Computed values

* Ti$_2$Ni$_2$CuAl$_5$ [P4/mbm]: MACE-MPA-0 (machine-learned potential) elastic tensor component C$_{44}$ 77.66 GPa, ν$_H$ 0.324, v$_L$ (polycrystal) 6.608 km s⁻¹, transverse acoustic velocity v$_T$ in polycrystalline form 3.376 km s⁻¹, Debye temperature from elastic constants 464.4 K
* (100) Cu$_2$GeS$_3$ surface [Imm2], 7.5 Å thick film: HSE calculated direct gap E$_g$,dir 1.016 eV [measured: bulk Cu2GeS3 (Cc): band gap = 1.59 eV (exciton photoluminescence)]
* La5CoAu2 [Pbam], (100) surface, 4.5 Å film: HSE average DOS within approximately ±0.2 eV of the Fermi level 0.958 states/eV per atom
* LaIr$_4$B$_4$ [P4$_2$/n]: r²SCAN unit-cell parameter a 7.718 Å, lattice parameter c 3.959 Å, mass density 13.39 g/cc, avg. NN distance r$_{NN}$ 2.094 Å, minimum distance between any two atoms 1.878 Å [measured: a = 7.672, c = 3.974 Å (NdCo4B4 type, X-ray diffraction)]
* CrTi$_2$MoN$_4$ [P3m1]: MACE-MPA-0 (machine-learned potential) (remark: without LO-TO splitting) highest-frequency Γ mode without LO–TO splitting 549 cm^-1
* TiAuAl2 [P4/mmm], Zr substituting for Ti, 25% Zr: GGA-PBEsol average DOS within approximately ±0.4 eV of the Fermi level 0.461 states/eV per atom
* ScHfZr$_6$ [P-6m2], neutral vacant zirconium site (site 2 of 2), 24-atom supercell, elemental reference states: r2SCAN+SOC (remark: doubtful: it includes the strain energy of another functional's geometry) formation energy E$_f$ 2.60 eV
* CoPtNi$_2$ [I-4m2], neutral vacant cobalt site, supercell size: 32 atoms: HSE net μ$_{spin}$ per cell 33.58 Bohr magnetons, largest local magnetic moment (spin contribution) 2.375 Bohr magnetons
* HPbOI [C2/m], 2D sheet, layer number N = 1: rVV10 ionization energy 5.86 eV
* Ga$_7$AlP$_4$As$_4$ [R3m], neutral gallium on the phosphorus site (site 4 of 4), 48-atom supercell, elemental reference states: r²SCAN formation energy E$_f$ 2.62 eV
* CaPb$_2$SnTe$_4$ [P2/m], gallium replacing tin, 1 of 4 replaced: mBEEF calculated largest eigenvalue gap in the neighborhood of the Fermi level 0.556 eV, calculated electronic gap between occupied and empty levels 0.000 eV
* Y$_4$Cd$_4$Al$_3$Ga [Imm2]: BEEF-vdW average DOS within approximately ±0.4 eV of the Fermi level 0.602 states/eV per atom
* Ge$_3$Si$_{13}$ [P1], aluminum replacing germanium (site 1 of 2), 1 of 6 replaced: HSE calculated largest eigenvalue gap in the neighborhood of the Fermi level 0.925 eV, calculated electronic gap between occupied and empty levels 0.000 eV
* MgCd$_4$Se$_5$, (010)-cut slab, ~9 Å slab cut parallel to the {110} planes of the cubic parent structure: r²SCAN conduction band minimum below the vacuum level 4.03 eV
* InGa$_3$P$_3$Sb [P3m1]: HISS+SOC calculated band gap E$_g$ 0.28 eV
* CsAuH$_3$ [I4/mmm], barium replacing cesium, 1 of 6 replaced: HSE (remark: doubtful: it includes the strain energy of another functional's geometry) substitution energy -0.01 eV
* HfRhPdSn [F-43m], neutral vacant rhodium site, 32-atom supercell, elemental reference states: GGA-PBEsol formation energy E$_f$ 1.45 eV
* AuAsTe [Cm]: PET-OMAD-S (machine-learned potential) (remark: without LO-TO splitting) highest-frequency Γ mode without LO–TO splitting 178 cm^-1
* HfZr$_3$O$_8$ [I-42m], neutral lithium interstitial, supercell size: 24 atoms: r²SCAN net μ$_{spin}$ per cell 1 Bohr magnetons, largest local magnetic moment (spin contribution) 0.148 Bohr magnetons, 50th-percentile optical transition energy 2.336 eV
* BiF$_2$Cl, (001)-cut slab, film thickness ~14 Å, plane indexed on the ordered lattice: DFT-LDA ionization energy 8.18 eV
* LiLuS2 [I41/amd], (001) surface, 8.1 Å film: HSE surface formation energy 0.55 J/m2
* Ca$_3$Ag$_2$Zn [Cmmm], neutral hydrogen interstitial, supercell size: 24 atoms: vdW-DF-cx average DOS within approximately ±0.4 eV of the Fermi level 0.650 states/eV per atom
* BaCu$_4$As$_2$ [R-3m], sulfur replacing arsenic, 1 of 8 replaced: BEEF-vdW (remark: doubtful: it includes the strain energy of another functional's geometry) substitution energy -0.29 eV
* (100) NbSiSb surface [P4/nmm], 5.4 Å thick film: GGA-PBEsol average DOS within approximately ±0.2 eV of the Fermi level 0.857 states/eV per atom
* CsRbSr$_2$Sb$_2$ [P4mm]: r2SCAN+D4 direction-averaged hole mass m$_h$ (harmonic mean) 0.849 m₀, alloy formation enthalpy from the P4/nmm parent compounds RbSrSb and CsSrSb 2.474 meV per atom
* Mg$_3$Pt$_3$In$_2$ [P6$_3$/mcm], neutral boron interstitial, 32-atom supercell, elemental reference states: MACE-MPA-0 (machine-learned potential) formation energy E$_f$ 0.90 eV
* ZnCdAs$_4$ [F222]: r²SCAN unit-cell parameter a 4.551 Å, b-axis lattice constant 10.83 Å, lattice parameter c 11.38 Å, mass density 5.650 g/cc, avg. NN distance r$_{NN}$ 2.501 Å, mean Cd–neighbor distance (4 nearest neighbors) 2.738 Å
* (10-10) Co$_5$Pd surface [P-3m1], 13.1 Å thick film: HSE calculated band gap E$_g$ 0.00 eV
* ErAuSn [P63mc], (10-10) surface, 4.0 Å film: r²SCAN (remark: doubtful: the average over energy may be far from the value at the Fermi level itself, and can even change the other way) average DOS within approximately ±0.2 eV of the Fermi level 1.485 states/eV per atom
* In$_3$B$_3$P$_5$As [P3m1], gallium replacing boron (next to 3 As and 1 P), 1 of 9 replaced: r²SCAN average DOS within approximately ±0.4 eV of the Fermi level 0.069 states/eV per atom
* (11-20) CaHgBr$_2$ surface [R-3m], 14.5 Å thick film: r²SCAN ionization energy 5.24 eV
* Fe$_2$CoGe [F-43m], molybdenum replacing germanium, 1 of 8 replaced: r²SCAN (remark: doubtful) net μ$_{spin}$ per cell 46.66 Bohr magnetons